Calculations on SrC$_{2}$-II (-1% [001] uniaxial strain) with DFT (PBE) (remark: without LO-TO splitting) yield a highest zone-center phonon frequency of 1867 cm-1. In experiments on unstrained SrC2 (I4/mmm), the highest zone-centre phonon is 1850 cm⁻¹ (powder).

With DFT (PBE), we obtain for SiGeO4 (P21) (-1.5% biaxial strain in the (001) plane) (remark: doubtful) a hole mass (harmonic mean over directions) of 3.689 m_e.

With DFT (PBE), we obtain for a nanosheet of SnZrS$_{4}$ an electron affinity of 6.22 eV.

Calculations on LiNbO3-type ZnGeO3 (R3c) (+1% biaxial strain in the (0001) plane) with PET-MAD-S 1.6 (machine-learned potential) yield an energy relative to the unstrained cell of 2.956 meV/atom and a mean in-plane stress, positive in tension of 4.907 GPa.